First-principles data

When ideal β-cristobalite GeO<sub>2</sub> (at the lattice parameters of TiO<sub>2</sub>) is calculated with DFT-LDA, the mean nearest-neighbour (NN) spacing is 1.795 Å and the average distance from the Ge site to its 4 nearest neighbors is 1.795 Å.

When rutile MgF<sub>2</sub> ((001) biaxial strain, ε = -2.4%) is calculated with DFT (PBEsol), the volume per atom is 10.6 Å3/atom. When unstrained MgF2 (P42/mnm) is measured, the volume is 10.73 Å³/atom (diffraction).